Crystal & Space group & System & experiment & Functional & Result \\
\hline
ordered Zn$_{0.5}$Hg$_{0.5}$Se$_{0.75}$Te$_{0.25}$ & P3m1, trigonal & same cell size and shape as Cd$_{2}$Hg$_{2}$Se$_{3}$Te & - & hybrid DFT (HSE06) & calculated E$_{g}$ (direct) 0.353 eV \\
B$_{5}$P$_{3}$Sb$_{2}$ & R3m, rhombohedral & - & - & DFT (r2SCAN) & calculated E$_{g}$ (direct) 1.305 eV \\
LaSH & P-6m2, hexagonal & - & - & DD-r²SCANH & calculated E$_{g}$ (direct) 3.821 eV \\
KLaTe$_{2}$ & R3m, rhombohedral & - & - & hybrid DFT (HSE06) & calculated E$_{g}$ (direct) 2.877 eV \\
ordered Mg$_{0.2}$Cd$_{0.4}$Hg$_{0.4}$Se & I-4m2, tetragonal & -3.6% axial strain along [110] at fixed cross-section & - & hybrid DFT (HSE06) & calculated E$_{g}$ (direct) 0.941 eV; E(ε) − E(0) 7.510 meV per atom; uniaxial stress (tension positive) -2.361 GPa \\
Al4GeHfO10 & Amm2 & at 5 GPa & - & PBEsol0+SOC & calculated E$_{g}$ (direct) 6.918 eV \\
TiO$_{2}$ & Pna2$_{1}$, orthorhombic & same cell size and shape as GeO$_{2}$ & unstrained TiO2 (anatase, I41/amd): smallest direct gap 3.98 eV (experiment quoted from earlier work) & hybrid DFT (HSE06) & calculated E$_{g}$ (direct) 5.693 eV \\
Sc$_{2}$Se$_{3}$ & P2$_{1}$/m, monoclinic & - & Sc2Se3 (Fddd): band gap 2.13 eV & SCAN & calculated E$_{g}$ (direct) 1.383 eV \\